Calculated properties

- C15 HfV2 (space group Fd-3m): GGA-PBEsol atomic volume 16 Å³/atom [experimental value: volume 16.87 Å³/atom (diffraction)]